Simulation summary

Q: What does DFT (PBE) give for ordered Pt$_2$Sn$_{1.5}$Si$_{1.5}$ in P$\bar{6}$m2?
A: The volume per atom is 19.5 Å³/atom.

Task: estimate the DFT (PBE) result for Hf$_3$Si$_3$N$_8$ in P$\bar{6}$.
Answer: lowest optical phonon frequency at Γ (imaginary shown as negative) 27.25 cm^-1, mean high-frequency relative permittivity 5.524, direction-averaged n(0) 2.350 and n$_e$ − n$_o$ 0.068

Task: estimate the DFT (r2SCAN) result for Ga$_4$C in P$\bar{4}$3m.
Answer: volume per atom 15.9 Å³/atom

Task: estimate the AM05 result for AlGaNAs in R3m.
Answer: calculated band gap E$_g$ 0.00 eV

Q: What does DFT (PBE) give for a sheet of Nb$_2$CO$_2$ (+1% biaxial strain in its plane)?
A: The D(E) averaged from about 0.2 eV below to about 0.2 eV above E$_F$ is 0.204 states/eV per atom, the total energy per atom referenced to zero strain is 3.841 meV per atom and the mean in-plane 2D stress (positive = tensile) is 3.584 N/m.

Q: What does PET-OMat-S (machine-learned potential) give for ordered HfW$_{0.5}$Mo$_{0.5}$N$_2$ in C2/m (+1.2% uniaxial strain along [010])?
A: The volume per atom is 11.1 Å³/atom.

Task: estimate the r²SCAN+D3(BJ)-ATM+SOC result for cubic perovskite LaAlO$_3$ (+3% uniaxial strain along [110], other dimensions held).
Answer: calculated min. direct gap 3.840 eV
As measured, unstrained LaAlO3 (R-3c) has a band gap of 5.6 eV (single crystal, optical measurement).

Q: What does DFT (PBEsol) give for CaGe$_2$ in P6/mmm?
A: The calculated band gap E$_g$ is 0.00 eV.

Task: estimate the DFT (r2SCAN) result for TiPtSi in F$\bar{4}$3m.
Answer: calculated band gap E$_g$ 0.00 eV

Task: estimate the DFT (LDA) result for MoN in P6$_3$/mmc (+0.8% biaxial strain in the (10-10) plane).
Answer: D(E) averaged from about 0.2 eV below to about 0.2 eV above E$_F$ 0.411 states/eV per atom

Task: estimate the DFT (LDA) result for TiWO5 in I4mm (at 1.5 GPa).
Answer: cell length a 5.095 Å, lattice constant c 9.117 Å, volumetric mass density 4.374 g/cc, shortest bond length from Ti to its first coordination sphere 1.839 Å, largest Ti–ligand distance in the first coordination shell 1.867 Å and change in cell volume -1.055 %

Task: estimate the DFT (r2SCAN) result for Au$_3$TlS$_2$ in C2/m (on the lattice of KAu3S2).
Answer: average nearest-neighbor distance 2.466 Å and mean Tl-site bond distance (CN = 9) 3.367 Å

Q: What does DFT (LDA) give for hexagonal La$_2$O$_3$ (+1.5% uniaxial strain along [1-100])?
A: The volume per atom is 15.9 Å³/atom.
When unstrained La2O3 (Ia-3) is measured, the volume is 18.62 Å³/atom (diffraction).

Q: What does PET-MAD-S 1.6 (machine-learned potential) give for TlCl in Fm$\bar{3}$m?
A: The K$_0$ is 21 GPa.
Experiment gives TlCl (cubic, Pm-3m) a bulk modulus of 23.6 GPa (single crystal, 293 K, from single-crystal elastic constants).

Q: What does DFT (PBEsol) give for antifluorite Li$_2$Te (-1.5% uniaxial strain along [001]) (remark: without LO-TO splitting)?
A: The maximum zone-center phonon frequency (no LO-TO splitting) is 317 cm^-1.

Q: What does revPBE give for demicheleite-(Cl) (BiSCl) (remark: doubtful: it includes the strain energy of another functional's geometry)?
A: The ΔE$_f$ is -0.56 eV atom⁻¹.
Experiment gives it a formation enthalpy of -207.5 kJ/mol, or -0.7169 eV/atom (powder, 298 K, decomposition pressure measurements).

Q: What does DFT (r2SCAN) give for Co$_2$Th in P6/mmm?
A: The volume per atom is 17.6 Å³/atom.

Task: estimate the PET-MAD-S 1.6 (machine-learned potential) result for Zn$_2$CaSb$_2$ in P$\bar{3}$m1 (+1.5% biaxial strain in the (0001) plane).
Answer: total energy per atom referenced to zero strain 3.616 meV per atom and direction-averaged in-plane stress σ$_{ip}$ (positive for tension) 1.492 GPa

Q: What does DFT (LDA) give for ordered Mg$_{0.75}$Zn$_{0.25}$O in Pm$\bar{3}$m (-1% biaxial strain in the (001) plane) (remark: doubtful; without LO-TO splitting)?
A: The maximum zone-center phonon frequency (no LO-TO splitting) is 547 cm^-1.

Q: What does rev-vdW-DF2 give for FeSe in P4/nmm (+1.5% uniaxial strain along [110]) (remark: doubtful)?
A: The D(E) averaged from about 0.2 eV below to about 0.2 eV above E$_F$ is 0.736 states/eV per atom, the mean carrier speed at the Fermi energy is 2.466 10⁵ m/s, the total energy per atom referenced to zero strain is 1.783 meV per atom and the uniaxial stress (tension positive) is 2.065 GPa.

Task: estimate the MACE-MPA-0 (machine-learned potential) result for Al$_2$YLuO$_6$ in Imm2.
Answer: Voigt–Reuss–Hill shear modulus 82.91 GPa, Young's modulus (Voigt–Reuss–Hill average) 215.4 GPa, polycrystalline Poisson's ratio ν (Hill average) 0.299, speed of sound (longitudinal, polycrystalline) 6.568 km/s, polycrystalline transverse sound velocity 3.516 km/s and elastic Debye temperature θ$_D$ 538.3 K

Q: What does MACE-MPA-0 (machine-learned potential) give for Sr$_2$NaO$_6$Cl in Fm$\bar{3}$m?
A: The volume per atom is 12.2 Å³/atom.

Task: estimate the DFT (r2SCAN) result for PtTl4 in Im-3m (at 1 GPa).
Answer: D(E) averaged from about 0.2 eV below to about 0.2 eV above E$_F$ 0.611 states/eV per atom

Q: What does PBE0 give for Na$_3$H$_6$TaO$_7$ in R3?
A: The calculated min. direct gap is 7.002 eV.